DFT results

crystal & symmetry & case & method & result & measured \\
\hline
MoCrSi$_{2}$ & P2$_{1}$, monoclinic & -1.6% (001) biaxial strain & DFT (PBEsol) & a-axis length 4.627 Å; lattice parameter b 4.646 Å; unit-cell edge length c 4.763 Å; ρ 6.621 g/cm³; average nearest-neighbor distance ⟨d$_{NN}$⟩ 2.350 Å; minimum first-shell coordination distance d$_{min}$ of Si 2.303 Å & - \\
Ga3AlPAs3 & Amm2 & -0.8% uniaxial strain along [010] & DFT (PBE) & a-axis length 4.023 Å; lattice parameter b 7.975 Å; unit-cell edge length c 11.39 Å; ρ 4.469 g/cm³; average nearest-neighbor distance ⟨d$_{NN}$⟩ 2.432 Å; minimum first-shell coordination distance d$_{min}$ of Al 2.450 Å & - \\
ordered Sr$_{0.5}$Ca$_{0.5}$WO$_{4}$ & I$\bar{4}$, tetragonal & at p = 15 GPa & DFT (r2SCAN) & a-axis length 5.142 Å; unit-cell edge length c 10.93 Å; ρ 7.166 g/cm³; average nearest-neighbor distance ⟨d$_{NN}$⟩ 1.878 Å; Sr-site bond length averaged over the 8 nearest neighbours 2.420 Å & - \\
ordered SnS$_{0.6}$Se$_{1.4}$ & P3m1, trigonal & -1.5% (0001) biaxial strain & r2SCAN+D3(BJ) & a-axis length 3.720 Å; unit-cell edge length c 31.05 Å; ρ 5.545 g/cm³; average nearest-neighbor distance ⟨d$_{NN}$⟩ 2.645 Å; minimum first-shell coordination distance d$_{min}$ of S 2.589 Å; maximum first-shell S–neighbour separation r$_{max}$ 2.591 Å & - \\
ZrAg5Sn2 & Pmm2 & +2% biaxial strain in the (100) plane & DFT (r2SCAN) & a-axis length 4.623 Å; lattice parameter b 6.050 Å; unit-cell edge length c 5.743 Å; ρ 8.974 g/cm³; average nearest-neighbor distance ⟨d$_{NN}$⟩ 2.920 Å; minimum first-shell coordination distance d$_{min}$ of Sn 2.918 Å & - \\
AuGaAl & R$\bar{3}$m, rhombohedral & - & DFT (PBEsol) & a-axis length 4.271 Å; unit-cell edge length c 20.91 Å; ρ 8.855 g/cm³; average nearest-neighbor distance ⟨d$_{NN}$⟩ 2.598 Å & - \\
IrRhCu6 & P-6m2 & at 8 GPa & DFT (PBEsol) & a-axis length 5.116 Å; unit-cell edge length c 4.138 Å; ρ 11.97 g/cm³; average nearest-neighbor distance ⟨d$_{NN}$⟩ 2.531 Å; minimum first-shell coordination distance d$_{min}$ of Rh 2.556 Å; maximum first-shell Rh–neighbour separation r$_{max}$ 2.558 Å & - \\
Ca2MnP2 & Cm & - & DFT (PBE) & a-axis length 20.62 Å; lattice parameter b 4.147 Å; unit-cell edge length c 13.61 Å; cell angle beta (conventional cell) 109.5 ° & - \\
ordered W$_{0.5}$Mo$_{0.5}$Se$_{1.5}$Te$_{0.5}$ & P3m1, trigonal & -1.5% uniaxial strain parallel to [11$\bar{2}$0] & rev-vdW-DF2 & a-axis length 3.355 Å; unit-cell edge length c 13.33 Å; ρ 8.307 g/cm³; average nearest-neighbor distance ⟨d$_{NN}$⟩ 2.571 Å; minimum first-shell coordination distance d$_{min}$ of Te 2.714 Å; maximum first-shell Te–neighbour separation r$_{max}$ 2.725 Å & - \\
KBaFe$_{4}$As$_{4}$ & C2/m, monoclinic & +1.5% (100) biaxial strain & DFT (PBEsol) & a-axis length 13.30 Å; lattice parameter b 3.880 Å; unit-cell edge length c 7.713 Å; ρ 6.097 g/cm³; average nearest-neighbor distance ⟨d$_{NN}$⟩ 2.512 Å; minimum first-shell coordination distance d$_{min}$ of As 2.302 Å & - \\
ordered Ge$_{0.5}$Sn$_{0.5}$Si$_{2}$N$_{4}$ & P1, triclinic & +2.4% uniaxial strain parallel to [100] & DFT (PBEsol) & a-axis length 5.913 Å; lattice parameter b 5.798 Å; unit-cell edge length c 5.794 Å; ρ 4.537 g/cm³; average nearest-neighbor distance ⟨d$_{NN}$⟩ 1.770 Å; minimum first-shell coordination distance d$_{min}$ of Si 1.703 Å & - \\
La2PtSi6 & Amm2 & -2.4% biaxial strain in the (001) plane & DFT (PBEsol) & a-axis length 3.993 Å; lattice parameter b 3.889 Å; unit-cell edge length c 22.40 Å; ρ 6.123 g/cm³; average nearest-neighbor distance ⟨d$_{NN}$⟩ 2.510 Å; minimum first-shell coordination distance d$_{min}$ of La 3.016 Å & - \\
SnMoS$_{4}$ & P$\bar{6}$m2, hexagonal & -2.4% (0001) biaxial strain & rev-vdW-DF2 & a-axis length 3.305 Å; unit-cell edge length c 12.20 Å; ρ 4.933 g/cm³; average nearest-neighbor distance ⟨d$_{NN}$⟩ 2.487 Å; minimum first-shell coordination distance d$_{min}$ of Sn 2.531 Å; maximum first-shell Sn–neighbour separation r$_{max}$ 2.531 Å & - \\
TaWSi4 & Cmmm & -0.75% uniaxial strain along [001] & DFT (PBEsol) & a-axis length 4.569 Å; lattice parameter b 7.979 Å; unit-cell edge length c 4.534 Å; ρ 9.587 g/cm³; average nearest-neighbor distance ⟨d$_{NN}$⟩ 2.627 Å; minimum first-shell coordination distance d$_{min}$ of Si 2.626 Å & - \\
MgZn$_{2}$O$_{3}$ & P6$_{3}$mc, hexagonal & at p = 3 GPa & DFT (r2SCAN) & a-axis length 3.236 Å; unit-cell edge length c 15.37 Å; ρ 4.840 g/cm³; average nearest-neighbor distance ⟨d$_{NN}$⟩ 1.959 Å; minimum first-shell coordination distance d$_{min}$ of Zn 1.962 Å; maximum first-shell Zn–neighbour separation r$_{max}$ 1.976 Å & - \\
Dy$_{2}$Ni$_{3}$Si$_{5}$ & Ibam, orthorhombic & - & DFT (PBE) & a-axis length 9.576 Å; lattice parameter b 11.13 Å; unit-cell edge length c 5.637 Å & a = 9.527, b = 11.058, c = 5.615 Å (polycrystal, 15 K, neutron powder diffraction just above the Néel point, on the paper's own axes) \\
γ′-Fe$_{4}$C & Pm$\bar{3}$m, cubic & -1.5% uniaxial strain parallel to [111] & DFT (PBE) & a-axis length 3.780 Å; ρ 7.241 g/cm³; average nearest-neighbor distance ⟨d$_{NN}$⟩ 2.043 Å; minimum first-shell coordination distance d$_{min}$ of C 1.890 Å; maximum first-shell C–neighbour separation r$_{max}$ 1.890 Å; average strain perpendicular to the loading direction 0.695 % & - \\
ordered InTe$_{0.5}$Se$_{0.5}$ & P$\bar{6}$m2, hexagonal & +4.5% (0001) biaxial strain & r2SCAN+D3(BJ) & a-axis length 4.360 Å; unit-cell edge length c 33.64 Å; ρ 5.233 g/cm³; average nearest-neighbor distance ⟨d$_{NN}$⟩ 2.778 Å; minimum first-shell coordination distance d$_{min}$ of Te 2.854 Å; maximum first-shell Te–neighbour separation r$_{max}$ 2.856 Å & - \\
LuCr$_{3}$Fe$_{4}$O$_{12}$ & C2/m, monoclinic & - & PBE+U & a-axis length 10.35 Å; lattice parameter b 7.748 Å; unit-cell edge length c 7.351 Å; cell angle beta (conventional cell) 133.9 ° & - \\
Cd$_{3}$SeTe$_{2}$ & C2/m, monoclinic & - & DFT (r2SCAN) & a-axis length 21.92 Å; lattice parameter b 4.183 Å; unit-cell edge length c 7.339 Å; ρ 7.023 g/cm³; average nearest-neighbor distance ⟨d$_{NN}$⟩ 2.917 Å; cell angle beta (conventional cell) 109.3 ° & - \\
SnSi$_{2}$O$_{6}$ & C2, monoclinic & at p = 9 GPa & DFT (PBE) & a-axis length 8.477 Å; lattice parameter b 4.616 Å; unit-cell edge length c 5.548 Å; ρ 4.146 g/cm³; average nearest-neighbor distance ⟨d$_{NN}$⟩ 1.658 Å; minimum first-shell coordination distance d$_{min}$ of Si 1.613 Å & - \\
ordered WGe$_{0.5}$Si$_{1.5}$ & Amm2, orthorhombic & +1.5% (100) biaxial strain & DFT (PBEsol) & a-axis length 4.539 Å; lattice parameter b 4.635 Å; unit-cell edge length c 8.023 Å; ρ 10.32 g/cm³; average nearest-neighbor distance ⟨d$_{NN}$⟩ 2.620 Å; minimum first-shell coordination distance d$_{min}$ of W 2.608 Å & - \\
Pb2HfZrO6 & P4/mmm & - & DFT (PBEsol) & a-axis length 5.834 Å; unit-cell edge length c 4.125 Å; ρ 9.228 g/cm³; average nearest-neighbor distance ⟨d$_{NN}$⟩ 2.228 Å & - \\
TiWN2 & R-3m & at 1.5 GPa & DFT (PBE) & a-axis length 3.002 Å; unit-cell edge length c 15.14 Å; ρ 10.96 g/cm³; average nearest-neighbor distance ⟨d$_{NN}$⟩ 2.127 Å; minimum first-shell coordination distance d$_{min}$ of Ti 2.111 Å; maximum first-shell Ti–neighbour separation r$_{max}$ 2.111 Å & - \\